Calculated properties

compound; space group; system; method; remark; result; measured
Ca6La6ScGa6Al6Hf6SbO48; #148; -; r2SCANh; -; volume 12.9 Å³/atom; -
BaNiP2; #51; -; DD-RSH-CAM with spin-orbit coupling; -; calculated band gap 1.09 eV; -
Dy9S8F11; #194; -; r2SCAN+rVV10; -; "density 7.28 g/cm³; energy above competing phases 53 meV/atom"; -
K4Zn7Sn6Sb10; #160; (0001) facet; DFT (r2SCAN); may be polar; surface energy 0.45 J/m2; -
CdAsP; #24; temperature: 600, bands: hse06, carriers: electrons, doping: 19; AMSET without the carriers' screening of phonons (r2SCAN's bands fitted to HSE06's, with spin-orbit coupling); -; "rate at which polar phonons scatter electrons in the pure crystal at 600 K 78.0 per ps; Seebeck coefficient with 10¹⁹ electrons per cm³ at 600 K by AMSET -297 μV/K"; -
Mg2SnGeSb4; #82; -; hybrid DFT (HSE06); -; calculated band gap 0.96 eV; -
BaBi3O4SeI; #12; (100) facet, alt. termination; DFT (r2SCAN); perhaps lowered by a distortion; surface energy 0.23 J/m2; -
Li3SnGe2; #63; compare: mixture; DFT-LDA; -; "volume in LDA 17.47 Å³ per atom; formation energy in LDA -0.280 eV per atom"; -
calcite-type ScBO3; R-3c; temperature: 300; DFT (r2SCAN); -; "lattice thermal conductivity along c at 300 K by the Boltzmann equation in r2SCAN 17.17 W/(m K); ratio of the lattice thermal conductivity to the linear expansion at 300 K in r2SCAN 3.62 MW/m"; thermal conductivity = 23 W/(m K) (along c, 300 K, absolute steady-state longitudinal heat flow)
ferrous telluride; #67; double counting: fixed, bands: r2scan, kelvin: 600; r2SCAN+DMFT at 600 K with a fixed double counting, paramagnetic, with an assumed rate for phonons; -; resistivity at 600 K by DMFT 512 μΩ cm; -
Zr6MoTe2; #189; -; r2SCAN+rVV10; -; energy of formation -0.50 eV/atom; -
Ti4GaC3; P63/mmc; -; DFT (r2SCAN); -; volume 11.9 Å³/atom; -
La4Ir6O19; #197; -; DFT (r2SCAN); -; "shear modulus 64 GPa; Young's modulus 167 GPa"; -
ilmenite-type TiSnO3; #148; -; MS2; -; energy of formation -2.43 eV/atom; -
Na2BaS2; P-3m1; -; Meep, on r2SCAN with the gap of HSE06; -; "wire-grid extinction ratio at 193 nm 37.8 dB; wire-grid transmittance at 193 nm 29 %"; -
GdZr2Ni2RuSb3; #156; -; DFT (r2SCAN); -; "largest atomic moment 7.03 μB; magnetisation 0.00 T; lead of parallel spins over the best other order -1 meV per magnetic atom"; -